PBE0@PBE predicts that trigonal Ga2SeS (P-3m1) (P-3m1 order with 17% unlike pairs) has a calculated bandgap energy of 2.45 eV.
LAK gives tetragonal PdMn (P4/mmm) (remark: doubtful: the run may have ended in a false, metastable or unconverged electronic or spin state) a density of states within about 0.4 eV of the Fermi energy of 0.336 states/eV per atom and a max. atomic spin moment ms of 4.054 μB. Experimentally, PdMn (CuAuI type, P4/mmm) has an ordered moment of 4.4 μB (for Mn, 298 K, neutron diffraction).
GFN1-xTB (tight binding) predicts that h-BN (P63/mmc) (started as P63/mmc) has a Voigt–Reuss–Hill shear modulus of 79.68 GPa, a VRH-averaged elastic modulus E of 197.6 GPa and a total energy with respect to the P-6m2 structure of -0.34 meV per atom. When it is measured, the Young's modulus is 84 GPa (h-BN, ceramic, 298 K). When BN (zincblende, F-43m) is measured, the shear modulus is 410 GPa (ceramic, resonance ultrasound spectroscopy with micromechanics correction).
DFT-PBEsol gives cubic CuGa2O4 (Fd-3m) (remark: not the ground state; doubtful) a density of states within about 0.4 eV of the Fermi energy of 0.488 states/eV per atom.